{"formula": "Ba2NiN2", "sg": "Fmmm", "xc": "PBE0", "net spin moment [μB/atom]": 0.00}
{"formula": "hcp Ru", "sg": "P63/mmc", "case": "+1.5% uniaxial strain along [0001]", "xc": "LDA", "computed band-gap energy [eV]": 0.00, "lab value": "unstrained Ru (P63/mmc): band gap = 0 eV (a metal, no gap)"}
{"formula": "YScSbAsO8", "sg": "I-4m2", "xc": "HSE", "density ρ [g cm⁻³]": 4.878, "mean NN distance [Å]": 1.842, "a [Å]": 6.945, "c [Å]": 6.472, "mean bond length at the As site for 4-fold coordination [Å]": 1.680, "mean bond length at the Sb site for 4-fold coordination [Å]": 1.862}
{"formula": "LaMnSi", "sg": "P4/nmm", "xc": "rSCAN", "remark": "doubtful: it includes the strain energy of another functional's geometry", "E_f [eV/atom]": -0.51}
{"formula": "TaAlB", "sg": "Cmcm", "xc": "r²SCAN", "density ρ [g cm⁻³]": 9.732, "mean NN distance [Å]": 2.227, "a [Å]": 3.319, "cell parameter along the b axis [Å]": 14.58, "c [Å]": 3.085, "mean distance between the tantalum site and the 6 closest atoms [Å]": 2.417}
{"formula": "Be3N2", "sg": "P63/mmc", "xc": "r²SCAN", "a [Å]": 2.836, "c [Å]": 9.728, "density ρ [g cm⁻³]": 2.698, "mean NN distance [Å]": 1.685, "lab value": "a = 2.841, c = 9.693 Å (hexagonal high-temperature form), density = 2.71 g/cm³ (β, hexagonal, theoretical (X-ray) density)"}
{"formula": "LaAlSi", "sg": "I41md", "xc": "PET-OMAD-S (machine-learned potential)", "elastic modulus C44 [GPa]": 49.87, "ν (Hill average)": 0.265, "aggregate compressional wave velocity V_P [km s⁻¹]": 5.350, "transverse wave speed c_T in a polycrystalline solid [km s⁻¹]": 3.027, "elastic Debye temperature θ_D [K]": 356.4}
{"formula": "Ba4As5P7", "sg": "P1", "xc": "HSE", "computed band-gap energy [eV]": 1.87}
{"formula": "Ta2Pd", "sg": "Fmmm", "xc": "HSE", "computed band-gap energy [eV]": 0.00}
{"formula": "Ta2WAl", "sg": "Fm-3m", "xc": "r2SCAN-L", "E_f [eV/atom]": -0.04}
{"formula": "Ge4S7O", "sg": "P1", "xc": "SevenNet-0 (machine-learned potential)", "transverse wave speed c_T in a polycrystalline solid [km s⁻¹]": 1.988, "elastic Debye temperature θ_D [K]": 226.2}
{"formula": "ScZrRhCu", "sg": "F-43m", "case": "+1.5% equibiaxial strain in (001)", "xc": "LDA (VWN)", "D(E) averaged from about 0.2 eV below to about 0.2 eV above E_F [states/eV per atom]": 0.781, "average Fermi velocity [10⁵ m/s]": 3.768}
{"formula": "SrSc2TiO6", "sg": "P-3m1", "xc": "GGA-PBEsol", "remark": "doubtful", "hole effective mass (harmonic mean over directions) [mₑ]": 1.454}
{"formula": "RbGaSbH", "sg": "P3m1", "xc": "SevenNet-l3i5+D3(BJ) (machine-learned potential)", "E_f [eV/atom]": -0.35}
{"formula": "MnGa2Al6", "sg": "P-62m", "xc": "AM05", "atomic volume [Å³/atom]": 15.4}
{"formula": "Ti2N2O", "sg": "C2/m", "xc": "HSE", "computed band-gap energy [eV]": 1.54}
{"formula": "HgS", "sg": "P42/mnm", "xc": "GGA-PBEsol", "E_f [eV/atom]": -0.17, "lab value": "HgS (α (cinnabar), P3121): formation enthalpy = -58.2 kJ/mol (298 K)"}
{"formula": "Ti2AgAl3", "sg": "Cmmm", "xc": "r2SCAN+SOC", "atomic volume [Å³/atom]": 16.0}
{"formula": "CoNiCuGa2", "sg": "P3m1", "xc": "PET-OMat-S (machine-learned potential)", "E_f [eV/atom]": -0.14}
{"formula": "W3VCN", "sg": "Imm2", "xc": "HSE", "computed band-gap energy [eV]": 0.00}
{"formula": "SnZrS2Te2", "sg": "Cm", "xc": "SCAN+rVV10", "computed band-gap energy [eV]": 0.00}
{"formula": "SrCdS2O8", "sg": "R-3", "xc": "r2SCAN+D4", "low-frequency dielectric constant": 8.7}
{"formula": "CdGePSb", "sg": "I2_12_12_1", "xc": "r²SCAN", "computed lowest direct band-gap energy E_dir [eV]": 0.203}
{"formula": "Pb4SnSe2Te3", "sg": "R3m", "xc": "HSE", "remark": "doubtful", "electron effective mass [mₑ]": 0.14}
{"formula": "YZrTe", "sg": "P4/nmm", "xc": "r²SCAN", "atomic volume [Å³/atom]": 25.0}
{"formula": "L12 TiRh3", "case": "+3% [111] uniaxial strain", "xc": "GGA-PBEsol", "D(E) averaged from about 0.2 eV below to about 0.2 eV above E_F [states/eV per atom]": 0.943, "average Fermi velocity [10⁵ m/s]": 3.972, "strain energy per atom [meV atom⁻¹]": 16.69, "tension-positive uniaxial stress [GPa]": 12.59}
{"formula": "LiTe2S", "sg": "Cm", "xc": "optB88-vdW", "remark": "doubtful: it includes the strain energy of another functional's geometry", "E_f [eV/atom]": -0.38}
{"formula": "TaNb2MoP4", "sg": "P3m1", "case": "cell parameters taken from TaW2MoP4", "xc": "SCAN", "D(E) averaged from about 0.2 eV below to about 0.2 eV above E_F [states/eV per atom]": 0.296}
{"formula": "MgTiCu4", "sg": "Cmmm", "xc": "GGA-PBEsol", "lowest Γ-point phonon frequency excluding acoustic modes (imaginary reported as negative) [cm^-1]": 14.81}
{"formula": "BeZnTe2", "sg": "P-4m2", "xc": "r²SCAN", "low-frequency dielectric constant": 9.4}
{"formula": "RbCs2K2F5", "sg": "C2/m", "xc": "LDA", "remark": "doubtful: it includes the strain energy of another functional's geometry", "E_f [eV/atom]": -2.86}
{"formula": "Sn3Ge3SeSTe4", "sg": "Cm", "xc": "r²SCAN", "E_f [eV/atom]": -0.18}